With GGA-PBEsol, we obtain for anduoite (RuAs<sub>2</sub>) (remark: without LO-TO splitting) a highest Γ-point phonon frequency of 306 cm^-1. Calculations on YTlS<sub>2</sub> [P6<sub>3</sub>/mmc] with B3LYP yield a calculated band gap of 2.5 eV. As measured, unstrained NbN (Fm-3m) has a Debye temperature of 363 K (calorimetric, heat capacity). As measured, unstrained NbN (hexagonal epsilon-NbN, P63/mmc) has a longitudinal speed of sound of 8.77 km/s (ceramic, 300 K, ultrasonic interferometry) and a transverse speed of sound of 4.91 km/s (ceramic, 300 K, ultrasonic interferometry). With PET-MAD-S 1.6 (machine-learned potential), we obtain for NbN [Fm-3m] (using the HfN cell parameters) a longitudinal acoustic velocity (polycrystalline average) of 5.800 km s⁻¹, a shear sound speed (polycrystalline) of 2.720 km s⁻¹ and a θ<sub>D</sub> from the mean sound velocity of 402.4 K. Calculations on Al3PAs2 [P3m1] with GGA-PBEsol yield a single-crystal elastic constant C13 of 40.67 GPa, a single-crystal elastic constant C33 of 149.1 GPa, a single-crystal elastic constant C44 of 36.55 GPa, a Poisson's ratio from the Hill-averaged bulk and shear moduli of 0.271, a Vickers hardness predicted by an empirical model of 6.274 GPa and a longitudinal acoustic velocity (polycrystalline average) of 6.339 km s⁻¹. With GGA-PBE, we obtain for Rb<sub>2</sub>Sn<sub>2</sub>O<sub>3</sub> [R-3m] (biaxial ε<sub>∥</sub> = -0.5%, (0001) plane) (remark: doubtful: the differences between the cells may be largely numerical noise or rounding) an effective mass of electrons of 0.33 m_0. Calculations on SbGaAl<sub>6</sub>N<sub>8</sub> [Pm] with GGA-PBEsol yield a mean distance d<sub>avg</sub> of the 4 nearest atoms from the Sb site of 2.211 angstrom. Calculations on KScHf<sub>2</sub>O<sub>6</sub> [Amm2] (at 7.5 GPa) with GGA-PBE yield an atomic volume of 13 Å^3/atom. Calculations on SrCaTi<sub>2</sub>O<sub>6</sub> [Cmcm] (ε<sub>biax</sub> = +2% in the (001) plane, all other strains zero) with GGA-PBE yield a strain-induced change in total energy of 10.68 meV atom⁻¹ and an average in-plane normal stress (+ tensile, − compressive) of 7.273 GPa. With GGA-PBEsol, we obtain for Nd<sub>2</sub>CuO<sub>4</sub> [I4/mmm] (under uniaxial strain of +1.5% in the [100] direction) a magnetization M of 0.8 Bohr magnetons per atom. Calculations on SrPbTiSnO<sub>6</sub> [R3m] (under uniaxial strain of -1.5% in the [0001] direction) with GGA-PBE yield an atomic volume of 13 Å^3/atom. With rev-vdW-DF2, we obtain for CdSnSe2 [P4mm] (on the lattice of CdSnS2) a mean nearest-neighbour (NN) spacing of 2.776 angstrom and a mean distance d<sub>avg</sub> of the 4 nearest atoms from the Se site of 2.815 angstrom. Calculations on YTi<sub>3</sub>N<sub>4</sub> [Pm-3m] with PET-OMat-S (machine-learned potential) yield a formation enthalpy of -1.6 eV atom⁻¹. Calculations on tetragonal zircon BiVO<sub>4</sub> [I4<sub>1</sub>/amd] (ε<sub>biax</sub> = +2.4% in the (001) plane, all other strains zero) with DFT-LDA yield a calculated lowest direct bandgap of 2.866 eV. With SevenNet-0 (machine-learned potential), we obtain for BaCaSn<sub>2</sub>O<sub>6</sub> [P4/mmm] a single-crystal elastic constant C44 of 59.43 GPa, a Poisson's ratio from the Hill-averaged bulk and shear moduli of 0.275, a longitudinal acoustic velocity (polycrystalline average) of 6.234 km s⁻¹, a shear sound speed (polycrystalline) of 3.471 km s⁻¹ and a θ<sub>D</sub> from the mean sound velocity of 476.9 K. With GGA-PBEsol, we obtain for SnGeO<sub>4</sub> [Cmmm] (under uniaxial strain of +1.5% in the [001] direction) a unit cell dimension a of 6.415 angstrom, a b lattice parameter of 6.535 angstrom, a c lattice constant of 3.099 angstrom, a mass density of 6.527 g/cm3, a mean nearest-neighbour (NN) spacing of 1.934 angstrom and a shortest center-to-vertex distance in the Sn coordination polyhedron of 2.039 angstrom. With GGA-PBE, we obtain for LiCuIBr [R3m] a mass density of 4.217 g/cm3, a mean nearest-neighbour (NN) spacing of 2.553 angstrom, a unit cell dimension a of 4.235 angstrom, a c lattice constant of 21.09 angstrom and a mean distance d<sub>avg</sub> of the 4 nearest atoms from the I site of 2.677 angstrom.